Calculated properties

According to PBE+U, La4CuMn3O12 (P-1, triclinic) has a volume of 12.3 Å³ per atom.

According to r²SCAN, Al2O2ClF (P21/m) has a volume of 13.4 Å³ per atom.

According to r²SCAN, MgVO3 (R-3, rhombohedral) has a volume of 10.0 Å³ per atom. Experiment gives MgVO3 (Cmmm) a volume of 13.88 Å³/atom (diffraction).

According to r2SCAN+rVV10, NaAlS2 (I4/mcm, tetragonal) has a volume of 19.5 Å³ per atom.

At the r²SCAN level, NpAu2Si2 (I4/mmm, tetragonal) shows a volume of 18.8 Å³ per atom. As measured, NpAu2Si2 (I4/mmm) has a volume of 18.44 Å³/atom (diffraction).

At the r2SCAN+rVV10 level, NaLuSi2O4(OH)4 (P2_1, monoclinic) shows a volume of 9.1 Å³ per atom.

According to r²SCAN, LaFeIrSi2 (I-4m2, tetragonal) has a volume of 17.2 Å³ per atom.

At the r²SCAN level, Sc6Be5Si7 (P-62m, hexagonal) (spin polarisation off) shows a volume of 15.3 Å³ per atom.

According to r2SCAN+rVV10, ZnPdCl6 (R3, rhombohedral) has a volume of 22.6 Å³ per atom.

According to r2SCAN+rVV10, Ni2Se3S (R-3, rhombohedral) has a volume of 17.4 Å³ per atom.

At the PBE0 level, Na2LiAlF6 (Fm-3m, cubic) shows a volume of 10.7 Å³ per atom. When Na2LiAlF6 (P21/c) is measured, the volume is 10.63 Å³/atom (293 K, diffraction).

According to r2SCAN0, NaAlF4 (Cmcm) has a volume of 11.6 Å³ per atom. Experiment gives it a volume of 11.84 Å³/atom (diffraction).

According to r²SCAN, NaLi2AgO2 (Ibam, orthorhombic) has a volume of 11.5 Å³ per atom.

At the r²SCAN level, Ba2SrIrO6 (R-3) shows a volume of 15.7 Å³ per atom. Measurements on Ba2SrIrO6 (R-3m) find a volume of 15.63 Å³/atom (298 K, diffraction).

At the r²SCAN level, Ba2Ag (Fm-3m, cubic) shows a volume of 44.6 Å³ per atom.

According to r²SCAN, BeB2S4 (I-4, tetragonal) has a volume of 14.1 Å³ per atom.

At the r2SCAN+rVV10 level, CuAgC6I2 (R3m, rhombohedral) shows a volume of 17.5 Å³ per atom.

At the LAK level, Mg2Si (Pnma, orthorhombic) shows a volume of 19.2 Å³ per atom. Experimentally, Mg2Si (Fm-3m) has a volume of 21.34 Å³/atom (diffraction).

At the r2SCAN+U level, Ba8Mn13Pt3O40 (P2/m, monoclinic) shows a volume of 13.1 Å³ per atom.

At the r2SCAN+D4 level, NbOF3 (Imm2) shows a volume of 13.1 Å³ per atom.

At the r2SCAN+rVV10 level, Ge2SeS (Pmn2_1, orthorhombic) shows a volume of 22.4 Å³ per atom.

At the HSE level, CaBe(CO3)2 (C2221) shows a volume of 13.7 Å³ per atom.

At the GGA-PBE level, YAu2Be2 (I4/mmm, tetragonal) (spin polarisation off) shows a volume of 16.8 Å³ per atom.

According to r2SCAN+U, KMnO2 (Pna2_1, orthorhombic) has a volume of 15.2 Å³ per atom.

According to r²SCAN, RuOF3 (Cc) has a volume of 13.2 Å³ per atom.

At the r²SCAN level, ZnGa2SnAs4 (I-4, tetragonal) shows a volume of 24.0 Å³ per atom.

At the HSE level, K3LiCu2As2 (C2/m, monoclinic) shows a volume of 26.2 Å³ per atom.

At the r²SCAN level, Yb3Mg3GaAl2 (P-62m, hexagonal) shows a volume of 23.8 Å³ per atom.

At the r²SCAN level, K2B12H12 (Fm-3) shows a volume of 11.3 Å³ per atom. Experiment gives it a volume of 11.55 Å³/atom (diffraction).

At the r²SCAN level, Ba5(O2)4(OH)2 (P1) shows a volume of 15.6 Å³ per atom.

At the r²SCAN level, Ba3In2Sn2 (Immm, orthorhombic) shows a volume of 38.5 Å³ per atom.

According to r²SCAN, NdIrSi3 (I4mm, tetragonal) has a volume of 17.7 Å³ per atom.